Relaxed structures from a DFT study of Co on Hf's site in HfO2 (Pca21)

They can include metastable forms and reference structures, such as a clean host or a free molecule. Learned potentials proposed many of the starting structures, and made any amorphous part.

A periodic cell (CoHf31O64, charge -1, net moment 4 μB), relaxed in DD-RSH-CAM with forces of up to 0.11 eV/Å left:
96
Lattice="10.4923 0 0 5.2462 -10.0601 0 5.2462 0 -10.1175" pbc="T T T"
Hf 15.892 -8.886 -10.111
Hf 18.547 -6.251 -10.075
Hf 13.279 -6.206 -10.09
Hf 15.914 -3.862 -10.104
Hf 10.662 -3.846 -10.101
Co 10.786 -8.71 -9.971
O 14.523 -9.878 -8.864
O 19.794 -9.828 -8.927
O 11.901 -0.178 -8.863
O 6.657 -0.127 -8.855
O 11.926 -5.19 -8.832
O 17.171 -5.21 -8.84
O 9.3 -4.84 -8.837
O 14.548 -4.844 -8.832
O 16.461 -7.877 -8.322
O 8.575 -7.174 -8.267
O 13.846 -7.202 -8.303
O 5.973 -2.826 -8.331
O 11.216 -2.84 -8.323
O 8.577 -2.168 -8.316
O 13.839 -2.155 -8.308
O 11.221 -7.85 -8.241
Hf 12.944 -8.872 -7.577
Hf 18.219 -8.892 -7.616
Hf 15.581 -6.207 -7.567
Hf 7.702 -3.843 -7.572
Hf 12.958 -3.835 -7.563
Hf 10.32 -1.169 -7.595
Hf 5.082 -1.115 -7.642
Hf 10.328 -6.188 -7.55
O 9.094 -9.869 -6.349
O 14.338 -9.88 -6.342
O 6.446 -5.201 -6.31
O 11.701 -5.196 -6.3
O 9.067 -4.847 -6.304
O 14.319 -4.849 -6.305
O 6.463 -0.179 -6.329
O 11.721 -0.186 -6.34
O 7.171 -7.885 -5.8
O 12.422 -7.888 -5.755
O 9.793 -7.197 -5.751
O 15.035 -7.21 -5.781
O 7.159 -2.853 -5.782
O 12.405 -2.846 -5.779
O 4.54 -2.17 -5.804
O 9.79 -2.183 -5.811
Hf 15.925 -8.899 -5.069
Hf 8.056 -1.178 -5.057
Hf 13.303 -1.171 -5.06
Hf 10.668 -8.889 -5.047
Hf 8.038 -6.219 -5.032
Hf 13.298 -6.208 -5.025
Hf 5.412 -3.839 -5.043
Hf 10.662 -3.839 -5.021
O 9.287 -9.893 -3.804
O 14.544 -9.883 -3.832
O 6.669 -5.214 -3.776
O 11.922 -5.212 -3.779
O 9.298 -4.87 -3.782
O 14.552 -4.869 -3.771
O 6.666 -0.196 -3.799
O 11.912 -0.181 -3.801
O 5.958 -7.881 -3.28
O 11.187 -7.888 -3.256
O 5.957 -2.852 -3.255
O 3.333 -2.201 -3.275
O 8.596 -2.218 -3.307
O 8.564 -7.219 -3.232
O 13.832 -7.215 -3.227
O 11.208 -2.859 -3.236
Hf 7.648 -8.895 -2.481
Hf 12.937 -8.906 -2.524
Hf 5.088 -6.242 -2.488
Hf 10.315 -6.22 -2.511
Hf 7.703 -3.851 -2.517
Hf 12.945 -3.866 -2.5
Hf 5.058 -1.183 -2.519
Hf 10.315 -1.145 -2.481
O 14.172 -10.039 -1.39
O 9.045 -9.891 -1.267
O 11.69 -5.222 -1.254
O 9.061 -4.862 -1.254
O 1.185 -0.177 -1.252
O 6.379 -0.166 -1.265
O 6.44 -5.216 -1.242
O 3.826 -4.924 -1.241
O 7.161 -7.878 -0.689
O 12.403 -7.893 -0.722
O 4.568 -7.332 -0.662
O 9.774 -7.21 -0.72
O 1.916 -2.864 -0.723
O 7.142 -2.843 -0.744
O 4.503 -2.202 -0.744
O 9.774 -2.218 -0.726
Hf 8.045 -1.159 -0.003
Hf 2.742 -1.148 0.001

A periodic cell (CoHf31O64, charge -2, net moment 3 μB), relaxed in DD-RSH-CAM:
96
Lattice="10.4923 0 0 5.2462 -10.0601 0 5.2462 0 -10.1175" pbc="T T T"
Hf 15.888 -8.892 -10.11
Hf 13.263 -6.227 -10.107
Hf 18.57 -6.249 -10.105
Hf 15.913 -3.875 -10.094
Hf 10.649 -3.842 -10.104
Hf 13.295 -1.166 -10.105
Hf 7.985 -1.148 -10.116
Co 10.696 -8.823 -10
O 14.511 -9.888 -8.861
O 19.731 -9.892 -8.859
O 11.878 -0.199 -8.862
O 11.915 -5.205 -8.846
O 17.157 -5.225 -8.84
O 9.293 -4.856 -8.842
O 14.538 -4.857 -8.834
O 6.667 -0.228 -8.793
O 16.456 -7.9 -8.313
O 8.577 -7.197 -8.282
O 13.846 -7.224 -8.326
O 5.957 -2.867 -8.306
O 11.212 -2.859 -8.306
O 8.589 -2.199 -8.312
O 13.837 -2.194 -8.304
O 11.246 -7.859 -8.192
Hf 12.917 -8.89 -7.581
Hf 18.215 -8.913 -7.615
Hf 10.331 -6.219 -7.563
Hf 15.578 -6.219 -7.582
Hf 7.698 -3.864 -7.576
Hf 12.955 -3.86 -7.571
Hf 10.309 -1.181 -7.596
Hf 5.082 -1.142 -7.618
O 9.088 -9.879 -6.323
O 14.331 -9.898 -6.334
O 6.444 -5.216 -6.312
O 11.702 -5.211 -6.308
O 9.066 -4.855 -6.302
O 14.322 -4.862 -6.311
O 6.45 -0.186 -6.295
O 11.716 -0.198 -6.342
O 7.173 -7.894 -5.803
O 9.795 -7.203 -5.753
O 15.032 -7.219 -5.797
O 7.161 -2.86 -5.781
O 12.409 -2.863 -5.771
O 4.538 -2.184 -5.783
O 9.789 -2.187 -5.796
O 12.43 -7.907 -5.73
Hf 15.924 -8.901 -5.074
Hf 13.3 -1.18 -5.05
Hf 10.668 -8.889 -5.034
Hf 8.037 -6.224 -5.035
Hf 13.301 -6.217 -5.03
Hf 5.416 -3.858 -5.035
Hf 10.662 -3.854 -5.03
Hf 8.049 -1.183 -5.045
O 9.297 -9.907 -3.796
O 14.55 -9.885 -3.818
O 6.696 -5.191 -3.788
O 11.921 -5.215 -3.785
O 9.306 -4.868 -3.78
O 14.55 -4.873 -3.774
O 6.677 -0.19 -3.778
O 11.907 -0.177 -3.813
O 5.961 -7.871 -3.309
O 8.588 -7.225 -3.258
O 13.821 -7.22 -3.251
O 5.957 -2.847 -3.254
O 3.332 -2.191 -3.256
O 8.595 -2.208 -3.289
O 11.194 -7.895 -3.241
O 11.204 -2.859 -3.241
Hf 7.649 -8.884 -2.478
Hf 12.954 -8.904 -2.506
Hf 5.071 -6.26 -2.455
Hf 10.319 -6.222 -2.511
Hf 12.943 -3.861 -2.504
Hf 7.703 -3.85 -2.511
Hf 5.069 -1.177 -2.509
Hf 10.333 -1.15 -2.478
O 14.216 -10.017 -1.354
O 9.071 -9.868 -1.262
O 6.433 -5.18 -1.257
O 11.694 -5.222 -1.262
O 9.059 -4.869 -1.257
O 1.256 -0.235 -1.28
O 6.405 -0.171 -1.258
O 3.82 -4.836 -1.248
O 7.16 -7.819 -0.794
O 12.392 -7.905 -0.714
O 4.493 -7.201 -0.743
O 9.79 -7.201 -0.716
O 1.912 -2.879 -0.705
O 7.141 -2.842 -0.732
O 4.514 -2.173 -0.725
O 9.778 -2.22 -0.719

A periodic cell (CoHf31O64, charge -3, net moment 2 μB), relaxed in DD-RSH-CAM with forces of up to 0.15 eV/Å left:
96
Lattice="10.4923 0 0 5.2462 -10.0601 0 5.2462 0 -10.1175" pbc="T T T"
Hf 13.218 -6.228 -10.104
Hf 18.58 -6.228 -10.116
Hf 15.914 -3.874 -10.098
Hf 10.646 -3.836 -10.11
Co 10.716 -8.319 -9.719
O 14.52 -9.886 -8.864
O 19.702 -9.858 -8.876
O 9.259 -4.805 -8.865
O 11.87 -0.191 -8.881
O 17.147 -5.222 -8.847
O 11.945 -5.137 -8.823
O 14.54 -4.863 -8.845
O 6.689 -0.188 -8.817
O 16.428 -7.903 -8.309
O 8.549 -7.18 -8.288
O 13.757 -7.216 -8.303
O 5.96 -2.844 -8.315
O 11.218 -2.838 -8.314
O 8.584 -2.182 -8.299
O 13.854 -2.179 -8.325
O 11.126 -8.065 -7.763
Hf 5.096 -1.088 -7.661
Hf 18.216 -8.909 -7.636
Hf 10.344 -6.22 -7.595
Hf 15.572 -6.212 -7.594
Hf 7.701 -3.859 -7.59
Hf 12.977 -3.829 -7.565
Hf 10.317 -1.18 -7.61
Hf 12.95 -8.93 -7.541
O 11.733 -0.197 -6.368
O 9.11 -9.864 -6.339
O 14.359 -9.906 -6.33
O 6.444 -5.22 -6.33
O 11.731 -5.224 -6.307
O 9.08 -4.851 -6.328
O 14.344 -4.844 -6.328
O 6.498 -0.258 -6.284
O 7.181 -7.89 -5.81
O 15.041 -7.21 -5.816
O 7.18 -2.883 -5.769
O 12.415 -2.855 -5.768
O 4.543 -2.177 -5.814
O 9.802 -2.191 -5.798
O 9.792 -7.16 -5.676
O 12.504 -7.962 -5.626
Hf 10.695 -8.864 -5.087
Hf 15.937 -8.898 -5.088
Hf 5.426 -3.843 -5.058
Hf 13.319 -1.163 -5.066
Hf 8.047 -6.223 -5.039
Hf 13.298 -6.203 -5.047
Hf 10.666 -3.865 -5.04
Hf 8.058 -1.194 -5.035
O 11.917 -0.156 -3.86
O 9.31 -9.892 -3.818
O 14.563 -9.881 -3.832
O 6.686 -5.184 -3.796
O 11.92 -5.207 -3.787
O 9.304 -4.862 -3.787
O 14.544 -4.857 -3.803
O 6.689 -0.183 -3.774
O 5.962 -7.867 -3.326
O 13.812 -7.196 -3.29
O 5.95 -2.836 -3.265
O 3.336 -2.181 -3.269
O 8.595 -2.222 -3.295
O 11.176 -7.898 -3.226
O 8.558 -7.205 -3.224
O 11.204 -2.857 -3.246
Hf 7.64 -8.901 -2.479
Hf 12.964 -8.875 -2.51
Hf 5.054 -6.249 -2.507
Hf 10.303 -6.229 -2.508
Hf 7.7 -3.849 -2.519
Hf 12.937 -3.845 -2.508
Hf 5.084 -1.153 -2.527
Hf 10.334 -1.143 -2.475
O 14.184 -10.056 -1.4
O 1.354 -0.352 -1.375
O 9.098 -9.842 -1.27
O 6.418 -5.201 -1.254
O 11.696 -5.227 -1.267
O 9.044 -4.858 -1.261
O 3.832 -4.828 -1.27
O 6.405 -0.161 -1.264
O 4.39 -7.267 -0.893
O 7.144 -7.862 -0.768
O 12.363 -7.887 -0.712
O 9.765 -7.183 -0.697
O 1.933 -2.905 -0.686
O 7.138 -2.838 -0.749
O 4.52 -2.162 -0.735
O 9.789 -2.218 -0.721
Hf 10.633 -8.883 -0.009
Hf 2.739 -1.131 -0.015
Hf 8.053 -1.148 -0.004

A periodic cell (CoHf31O64, charge -4, net moment 1 μB), relaxed in DD-RSH-CAM:
96
Lattice="10.4923 0 0 5.2462 -10.0601 0 5.2462 0 -10.1175" pbc="T T T"
Hf 18.581 -6.242 -10.113
Hf 15.891 -3.892 -10.098
Hf 10.632 -3.825 -10.099
Hf 13.296 -1.144 -10.115
Hf 13.183 -6.309 -10.017
Co 10.971 -8.139 -9.727
O 14.496 -9.896 -8.896
O 19.657 -9.902 -8.855
O 17.14 -5.237 -8.852
O 9.253 -4.816 -8.859
O 11.841 -0.203 -8.898
O 11.929 -5.124 -8.805
O 14.536 -4.862 -8.833
O 6.663 -0.334 -8.785
O 16.413 -7.917 -8.31
O 8.531 -7.171 -8.281
O 5.933 -2.896 -8.293
O 11.217 -2.835 -8.303
O 8.592 -2.209 -8.318
O 13.847 -2.205 -8.326
O 13.792 -7.145 -8.17
O 11.047 -8.091 -7.765
Hf 18.216 -8.926 -7.654
Hf 5.086 -1.105 -7.659
Hf 12.89 -8.913 -7.608
Hf 10.331 -6.214 -7.579
Hf 15.582 -6.212 -7.581
Hf 7.687 -3.861 -7.596
Hf 12.977 -3.844 -7.561
Hf 10.295 -1.178 -7.621
O 14.354 -9.905 -6.365
O 11.743 -0.216 -6.394
O 9.102 -9.871 -6.338
O 6.456 -5.219 -6.313
O 11.725 -5.223 -6.296
O 9.073 -4.845 -6.322
O 14.349 -4.835 -6.304
O 6.484 -0.244 -6.279
O 7.189 -7.904 -5.836
O 15.059 -7.196 -5.787
O 7.178 -2.876 -5.776
O 12.413 -2.868 -5.763
O 4.544 -2.191 -5.799
O 9.803 -2.19 -5.8
O 9.795 -7.15 -5.691
O 12.486 -7.939 -5.641
Hf 10.696 -8.862 -5.097
Hf 15.922 -8.915 -5.138
Hf 8.054 -1.18 -5.054
Hf 13.32 -1.179 -5.081
Hf 8.043 -6.232 -5.049
Hf 13.318 -6.216 -5.036
Hf 5.431 -3.854 -5.041
Hf 10.664 -3.865 -5.031
O 14.559 -9.887 -3.852
O 11.899 -0.188 -3.89
O 9.311 -9.91 -3.837
O 6.713 -5.19 -3.778
O 11.931 -5.211 -3.783
O 9.311 -4.87 -3.782
O 14.575 -4.877 -3.773
O 6.688 -0.179 -3.782
O 5.948 -7.881 -3.424
O 8.595 -7.239 -3.297
O 13.819 -7.204 -3.266
O 5.953 -2.831 -3.267
O 3.327 -2.191 -3.271
O 8.591 -2.229 -3.305
O 11.171 -7.9 -3.22
O 11.201 -2.865 -3.239
Hf 7.633 -8.91 -2.564
Hf 12.955 -8.878 -2.515
Hf 5.111 -6.298 -2.466
Hf 10.279 -6.233 -2.497
Hf 7.7 -3.854 -2.489
Hf 12.941 -3.862 -2.502
Hf 5.075 -1.158 -2.534
Hf 10.321 -1.147 -2.483
O 1.341 -0.317 -1.387
O 8.916 -0.014 -1.421
O 9.073 -9.825 -1.296
O 11.677 -5.235 -1.266
O 9.036 -4.875 -1.259
O 3.811 -4.839 -1.254
O 6.386 -0.163 -1.276
O 6.382 -5.138 -1.242
O 7.053 -7.676 -1.101
O 4.402 -7.268 -0.858
O 12.358 -7.893 -0.714
O 9.732 -7.205 -0.669
O 1.917 -2.905 -0.689
O 7.128 -2.818 -0.739
O 4.504 -2.158 -0.749
O 9.783 -2.226 -0.726
Hf 10.622 -8.9 -0.017
Hf 2.716 -1.123 -0.035

A periodic cell (CoHf31O64, charge -5, net moment 2 μB), relaxed in DD-RSH-CAM with forces of up to 0.13 eV/Å left:
96
Lattice="10.4923 0 0 5.2462 -10.0601 0 5.2462 0 -10.1175" pbc="T T T"
Hf 18.556 -6.245 -10.104
Hf 15.876 -3.899 -10.101
Hf 10.612 -3.796 -10.09
Hf 13.303 -1.135 -10.105
Hf 13.177 -6.396 -9.927
Co 11.353 -7.922 -9.797
O 14.502 -9.928 -8.909
O 9.272 -4.852 -8.853
O 11.824 -0.204 -8.912
O 19.619 -9.954 -8.814
O 17.141 -5.239 -8.842
O 11.897 -5.142 -8.797
O 14.53 -4.879 -8.822
O 6.657 -0.455 -8.742
O 16.406 -7.917 -8.32
O 8.514 -7.156 -8.254
O 5.912 -2.937 -8.268
O 11.222 -2.842 -8.295
O 13.842 -2.25 -8.329
O 8.612 -2.248 -8.341
O 13.823 -7.118 -8.058
O 10.998 -8.054 -7.891
Hf 12.838 -8.886 -7.721
Hf 18.221 -8.93 -7.663
Hf 10.324 -6.219 -7.575
Hf 15.59 -6.21 -7.556
Hf 7.68 -3.857 -7.594
Hf 12.972 -3.878 -7.562
Hf 10.287 -1.184 -7.631
Hf 5.074 -1.134 -7.643
O 14.339 -9.902 -6.397
O 11.747 -0.233 -6.415
O 9.098 -9.869 -6.325
O 6.462 -5.223 -6.288
O 11.71 -5.232 -6.288
O 9.078 -4.849 -6.327
O 14.347 -4.838 -6.277
O 6.454 -0.211 -6.283
O 7.186 -7.911 -5.85
O 7.174 -2.865 -5.79
O 12.414 -2.877 -5.764
O 4.545 -2.199 -5.779
O 9.799 -2.189 -5.801
O 9.802 -7.154 -5.724
O 15.075 -7.192 -5.75
O 12.459 -7.915 -5.648
Hf 15.911 -8.935 -5.17
Hf 10.691 -8.86 -5.087
Hf 8.042 -6.236 -5.056
Hf 8.044 -1.163 -5.082
Hf 13.319 -1.189 -5.087
Hf 13.349 -6.234 -4.994
Hf 5.424 -3.875 -5.005
Hf 10.671 -3.865 -5.032
O 14.547 -9.897 -3.871
O 11.894 -0.197 -3.912
O 9.303 -9.921 -3.841
O 6.753 -5.186 -3.768
O 11.947 -5.213 -3.772
O 9.327 -4.89 -3.803
O 6.677 -0.185 -3.792
O 14.598 -4.891 -3.742
O 16.42 -7.915 -3.477
O 8.619 -7.269 -3.342
O 5.954 -2.818 -3.27
O 3.318 -2.2 -3.272
O 8.585 -2.225 -3.317
O 11.178 -7.896 -3.22
O 13.849 -7.221 -3.186
O 11.193 -2.87 -3.238
Hf 7.609 -8.908 -2.59
Hf 12.934 -8.896 -2.523
Hf 10.267 -6.224 -2.494
Hf 12.959 -3.878 -2.49
Hf 7.703 -3.848 -2.465
Hf 5.06 -1.161 -2.54
Hf 10.31 -1.152 -2.493
Hf 5.203 -6.387 -2.334
O 1.334 -0.302 -1.416
O 8.912 -0.007 -1.426
O 9.06 -9.805 -1.316
O 6.934 -7.471 -1.336
O 11.68 -5.252 -1.256
O 6.355 -5.031 -1.252
O 9.083 -4.83 -1.283
O 6.369 -0.157 -1.288
O 3.792 -4.844 -1.23
O 4.485 -2.145 -0.762
O 12.367 -7.91 -0.712
O 9.709 -7.218 -0.692
O 1.898 -2.899 -0.689
O 7.123 -2.785 -0.73
O 9.787 -2.209 -0.722
O 4.481 -7.205 -0.648
Hf 10.603 -8.906 -0.024
Hf 2.685 -1.088 -0.046

A periodic cell (CoHf31O64, charge -4, net moment 1 μB), relaxed in DD-RSH-CAM:
96
Lattice="10.4923 0 0 5.2462 -10.0601 0 5.2462 0 -10.1175" pbc="T T T"
Hf 18.566 -6.238 -10.114
Hf 15.887 -3.889 -10.091
Hf 10.622 -3.813 -10.095
Hf 13.301 -1.14 -10.108
Hf 13.179 -6.309 -10.011
Co 11.013 -8.132 -9.773
O 14.5 -9.904 -8.888
O 9.26 -4.828 -8.856
O 11.844 -0.202 -8.896
O 19.668 -9.908 -8.844
O 17.141 -5.239 -8.846
O 11.926 -5.12 -8.801
O 14.534 -4.868 -8.832
O 6.67 -0.362 -8.76
O 16.418 -7.915 -8.315
O 8.543 -7.176 -8.289
O 5.93 -2.906 -8.285
O 11.222 -2.836 -8.3
O 8.601 -2.221 -8.326
O 13.848 -2.215 -8.326
O 13.794 -7.154 -8.175
O 11.083 -8.058 -7.829
Hf 18.223 -8.924 -7.653
Hf 12.895 -8.925 -7.61
Hf 10.338 -6.211 -7.582
Hf 15.577 -6.216 -7.576
Hf 7.688 -3.862 -7.592
Hf 12.979 -3.851 -7.554
Hf 10.298 -1.184 -7.618
Hf 5.085 -1.117 -7.645
O 14.351 -9.912 -6.362
O 11.745 -0.222 -6.394
O 9.104 -9.872 -6.329
O 6.456 -5.225 -6.306
O 11.723 -5.227 -6.292
O 9.078 -4.848 -6.321
O 14.349 -4.84 -6.297
O 6.474 -0.233 -6.27
O 7.188 -7.906 -5.844
O 15.054 -7.208 -5.794
O 7.178 -2.873 -5.781
O 12.414 -2.869 -5.759
O 4.544 -2.196 -5.793
O 9.803 -2.193 -5.796
O 9.798 -7.166 -5.72
O 12.476 -7.936 -5.644
Hf 10.693 -8.863 -5.081
Hf 15.922 -8.922 -5.143
Hf 8.049 -6.234 -5.057
Hf 13.321 -1.184 -5.079
Hf 13.326 -6.222 -5.023
Hf 5.431 -3.865 -5.031
Hf 10.671 -3.866 -5.027
Hf 8.054 -1.183 -5.048
O 14.561 -9.893 -3.85
O 11.903 -0.192 -3.886
O 9.309 -9.916 -3.829
O 6.733 -5.19 -3.775
O 11.94 -5.212 -3.775
O 9.321 -4.878 -3.783
O 14.594 -4.89 -3.763
O 6.688 -0.181 -3.775
O 5.947 -7.886 -3.449
O 8.608 -7.254 -3.32
O 13.831 -7.215 -3.257
O 5.955 -2.828 -3.268
O 3.327 -2.197 -3.267
O 8.594 -2.228 -3.301
O 11.178 -7.898 -3.221
O 11.198 -2.863 -3.234
Hf 7.63 -8.908 -2.574
Hf 12.954 -8.88 -2.51
Hf 10.277 -6.234 -2.493
Hf 12.947 -3.867 -2.498
Hf 7.698 -3.85 -2.481
Hf 5.074 -1.162 -2.531
Hf 10.323 -1.144 -2.478
Hf 5.14 -6.325 -2.439
O 1.322 -0.277 -1.365
O 8.917 -0.009 -1.413
O 9.06 -9.817 -1.29
O 11.67 -5.236 -1.258
O 9.031 -4.875 -1.258
O 6.378 -0.158 -1.275
O 7.005 -7.593 -1.181
O 6.366 -5.099 -1.244
O 3.799 -4.837 -1.244
O 4.396 -7.267 -0.835
O 12.347 -7.89 -0.717
O 9.714 -7.215 -0.682
O 1.908 -2.896 -0.692
O 7.124 -2.802 -0.736
O 4.497 -2.15 -0.749
O 9.783 -2.224 -0.724
Hf 10.618 -8.902 -0.014
Hf 2.708 -1.117 -0.033

A periodic cell (CoHf31O64, charge -1), relaxed in DD-RSH-CAM with forces of up to 0.14 eV/Å left:
96
Lattice="10.4923 0 0 5.2462 -10.0601 0 5.2462 0 -10.1175" pbc="T T T"
Hf 15.89 -8.887 -10.104
Hf 18.589 -6.293 -10.077
Hf 13.267 -6.214 -10.084
Hf 10.661 -3.851 -10.104
Hf 15.92 -3.879 -10.112
Co 10.907 -8.805 -9.86
O 19.883 -9.816 -8.968
O 14.539 -9.886 -8.86
O 11.935 -0.166 -8.859
O 6.667 -0.059 -8.891
O 11.924 -5.193 -8.827
O 17.175 -5.214 -8.842
O 9.308 -4.841 -8.826
O 14.544 -4.844 -8.833
O 5.986 -2.812 -8.353
O 11.198 -7.862 -8.281
O 16.461 -7.88 -8.319
O 8.576 -7.175 -8.254
O 13.842 -7.193 -8.295
O 11.224 -2.836 -8.333
O 8.569 -2.161 -8.321
O 13.843 -2.144 -8.298
Hf 12.965 -8.858 -7.565
Hf 18.224 -8.882 -7.607
Hf 15.59 -6.204 -7.569
Hf 7.702 -3.853 -7.575
Hf 12.959 -3.835 -7.56
Hf 10.328 -1.175 -7.593
Hf 5.087 -1.125 -7.644
Hf 10.326 -6.188 -7.548
O 9.093 -9.877 -6.362
O 14.338 -9.885 -6.341
O 6.442 -5.204 -6.307
O 11.699 -5.194 -6.304
O 9.059 -4.858 -6.298
O 14.32 -4.853 -6.301
O 6.467 -0.177 -6.347
O 11.718 -0.189 -6.334
O 7.169 -7.892 -5.801
O 12.409 -7.882 -5.773
O 9.789 -7.208 -5.753
O 15.031 -7.221 -5.789
O 7.148 -2.858 -5.793
O 12.401 -2.849 -5.782
O 4.54 -2.173 -5.802
O 9.784 -2.193 -5.826
Hf 10.662 -8.898 -5.05
Hf 15.922 -8.903 -5.062
Hf 8.051 -1.19 -5.063
Hf 13.302 -1.176 -5.057
Hf 8.031 -6.225 -5.021
Hf 13.303 -6.211 -5.02
Hf 5.408 -3.85 -5.024
Hf 10.657 -3.846 -5.019
O 9.283 -9.898 -3.808
O 14.544 -9.896 -3.839
O 6.682 -5.204 -3.778
O 11.922 -5.221 -3.784
O 9.304 -4.891 -3.779
O 14.55 -4.889 -3.756
O 6.662 -0.204 -3.806
O 11.914 -0.189 -3.787
O 5.956 -7.886 -3.279
O 11.178 -7.899 -3.265
O 3.332 -2.211 -3.282
O 8.601 -2.242 -3.333
O 8.542 -7.227 -3.206
O 13.822 -7.233 -3.233
O 5.956 -2.856 -3.248
O 11.207 -2.869 -3.245
Hf 7.618 -8.904 -2.452
Hf 12.925 -8.918 -2.521
Hf 10.314 -6.234 -2.507
Hf 7.706 -3.862 -2.517
Hf 12.946 -3.88 -2.507
Hf 5.05 -1.187 -2.522
Hf 10.305 -1.157 -2.479
Hf 5.069 -6.294 -2.429
O 8.874 -0.035 -1.422
O 9.013 -9.915 -1.268
O 11.691 -5.23 -1.262
O 6.347 -0.166 -1.262
O 6.45 -5.229 -1.237
O 3.826 -4.917 -1.23
O 9.06 -4.878 -1.25
O 1.112 -0.142 -1.231
O 12.391 -7.901 -0.728
O 9.752 -7.227 -0.72
O 1.906 -2.858 -0.744
O 7.139 -2.849 -0.746
O 4.496 -2.207 -0.739
O 9.766 -2.242 -0.732
O 7.126 -7.93 -0.597
O 4.586 -7.335 -0.646
Hf 2.741 -1.168 0
Hf 8.048 -1.175 -0.002

A periodic cell (CoHf31O64, charge -1, net moment 4 μB), relaxed in DD-RSH-CAM with forces of up to 0.16 eV/Å left:
96
Lattice="10.4923 0 0 5.2462 -10.0601 0 5.2462 0 -10.1175" pbc="T T T"
Hf 15.885 -8.886 -10.103
Hf 18.568 -6.267 -10.09
Hf 13.272 -6.207 -10.101
Hf 10.656 -3.852 -10.105
Hf 15.916 -3.874 -10.103
Hf 7.993 -1.165 -10.095
Hf 13.29 -1.172 -10.107
Co 10.809 -8.794 -9.951
O 19.812 -9.853 -8.913
O 11.91 -0.182 -8.853
O 14.534 -9.89 -8.85
O 11.921 -5.206 -8.835
O 17.168 -5.221 -8.843
O 9.302 -4.854 -8.833
O 14.542 -4.852 -8.834
O 6.678 -0.168 -8.817
O 11.214 -7.887 -8.318
O 16.462 -7.887 -8.317
O 8.586 -7.195 -8.278
O 13.838 -7.219 -8.32
O 5.974 -2.845 -8.328
O 11.222 -2.848 -8.325
O 8.588 -2.191 -8.317
O 13.841 -2.172 -8.301
Hf 12.958 -8.891 -7.565
Hf 18.222 -8.9 -7.605
Hf 10.33 -6.199 -7.561
Hf 15.578 -6.214 -7.572
Hf 7.699 -3.862 -7.572
Hf 12.956 -3.849 -7.56
Hf 10.327 -1.184 -7.586
Hf 5.086 -1.144 -7.618
O 9.089 -9.884 -6.339
O 14.332 -9.896 -6.331
O 6.441 -5.213 -6.311
O 11.697 -5.203 -6.306
O 9.069 -4.866 -6.312
O 14.319 -4.861 -6.304
O 6.457 -0.184 -6.311
O 11.716 -0.195 -6.323
O 7.17 -7.892 -5.8
O 12.408 -7.885 -5.779
O 9.79 -7.214 -5.776
O 15.026 -7.23 -5.797
O 7.155 -2.861 -5.786
O 12.405 -2.853 -5.777
O 4.539 -2.183 -5.791
O 9.783 -2.195 -5.81
Hf 15.922 -8.904 -5.059
Hf 10.664 -8.894 -5.043
Hf 8.037 -6.224 -5.035
Hf 13.298 -6.217 -5.028
Hf 5.413 -3.858 -5.028
Hf 10.664 -3.848 -5.021
Hf 8.049 -1.189 -5.045
Hf 13.299 -1.179 -5.046
O 9.293 -9.9 -3.797
O 14.549 -9.894 -3.82
O 6.687 -5.203 -3.784
O 11.924 -5.216 -3.783
O 9.306 -4.878 -3.785
O 14.553 -4.884 -3.766
O 6.67 -0.194 -3.786
O 11.915 -0.188 -3.77
O 5.964 -7.872 -3.301
O 11.192 -7.889 -3.262
O 5.958 -2.849 -3.253
O 3.334 -2.206 -3.269
O 8.6 -2.22 -3.302
O 8.574 -7.224 -3.247
O 13.827 -7.228 -3.247
O 11.205 -2.859 -3.242
Hf 7.652 -8.878 -2.479
Hf 12.939 -8.907 -2.509
Hf 5.075 -6.266 -2.453
Hf 10.321 -6.223 -2.511
Hf 7.703 -3.855 -2.517
Hf 12.945 -3.87 -2.505
Hf 5.056 -1.185 -2.512
Hf 10.312 -1.152 -2.471
O 14.167 -10.046 -1.373
O 9.019 -9.902 -1.257
O 6.442 -5.198 -1.25
O 11.695 -5.224 -1.257
O 9.063 -4.867 -1.257
O 6.366 -0.166 -1.256
O 3.819 -4.887 -1.236
O 1.129 -0.109 -1.196
O 12.385 -7.897 -0.723
O 7.137 -7.843 -0.736
O 4.541 -7.295 -0.701
O 9.769 -7.216 -0.726
O 1.901 -2.846 -0.738
O 7.139 -2.843 -0.742
O 4.504 -2.195 -0.731
O 9.771 -2.225 -0.722
